Computed values

With PBE+D3(BJ), we obtain for GaInSe2 [P63mc] a lattice constant a of 3.890 Å, a lattice parameter c of 16.38 Å, a mass per unit volume of 5.299 g/cm³ and an avg. NN distance r_NN of 2.569 Å.
Calculations on delta-AuSn with DFT-PBE yield a resistivity–mean free path product in the basal plane of 10.75 10⁻¹⁶ Ω m² and a ρ_0λ along c of 12.66 10⁻¹⁶ Ω m².
Calculations on Ge2BiSc3Te8 [Pm] with DFT (r2SCAN) yield a volume per atom of 34.0 Å3/atom.
Calculations on CoPtRu2Si8 [P2/m] with PET-OMat-S (machine-learned potential) yield an isotropic shear modulus μ (Hill approximation) of 37.59 GPa, an E_Hill of 104.5 GPa, a ν_H of 0.390, a polycrystalline longitudinal sound velocity of 5.748 km/s, a polycrystalline transverse sound velocity of 2.444 km/s and a Debye temperature from elastic constants of 333.7 K.
Calculations on AlSbO4 [P3121] (-1.5% biaxial strain in the (0001) plane) with DFT-PBE yield a lattice strain Δd/d_0 of the (0001) planes of 0.590 %.
Calculations on LiNaS2 [P63/mmc] with DFT (LDA) yield a calculated minimum direct energy gap of 1.258 eV.
With DFT-PBE, we obtain for TiSi [Cmmm] (+1% uniaxial strain along [001]) a lowest optical phonon frequency at Γ (imaginary shown as negative) of 122.5 cm-1.
Calculations on Sr4PtO6 [R-3c] with DFT-PBEsol yield a volume per atom of 14.6 Å3/atom. In experiments on it, the volume is 14.81 Å³/atom (diffraction).
With PW91, we obtain for RuCuAl4 [P4/nmm] (+1% biaxial strain in the (001) plane) a density of states within about 0.4 eV of the Fermi energy of 0.427 states/eV per atom, a strain energy per atom of 1.564 meV/atom and a ⟨σ_∥⟩ (tension positive) of 1.618 GPa.
Calculations on GeHgMn2Ni4 [R-3m] with DFT (LDA) yield a volume per atom of 12.0 Å3/atom.
With rev-vdW-DF2, we obtain for Pt2Se6Zr [P-3m1] (biaxial ε_∥ = -1.2%, (0001) plane) a lattice constant a of 3.715 Å, a lattice parameter c of 16.59 Å, a mass per unit volume of 7.999 g/cm³, an avg. NN distance r_NN of 2.578 Å, a minimum first-shell distance around Pt of 2.518 Å and a largest Pt–ligand distance in the first coordination shell of 2.527 Å.
Calculations on Bi2IrCoO6 [P4mm] with BLYP yield a net spin moment of 0.16 μ_B/atom.
Calculations on AlO3Y [R-3c] (R3c symmetry prior to optimization) with HSE03 yield a calculated energy gap of 6.59 eV.
With DFT-PBE, we obtain for GeSnTe2 [Pm] (biaxial ε_∥ = +1%, (001) plane) a strain energy per atom of 1.451 meV/atom and a ⟨σ_∥⟩ (tension positive) of 0.814 GPa.
Calculations on La3O6Y [P3m1] (biaxial ε_∥ = +0.5%, (0001) plane) with HSEsol yield a calculated energy gap of 5.36 eV.
With DFT-PBE, we obtain for grattarolaite (Fe3O7P) [R3m] (remark: not the ground state) a calculated energy gap of 0.17 eV.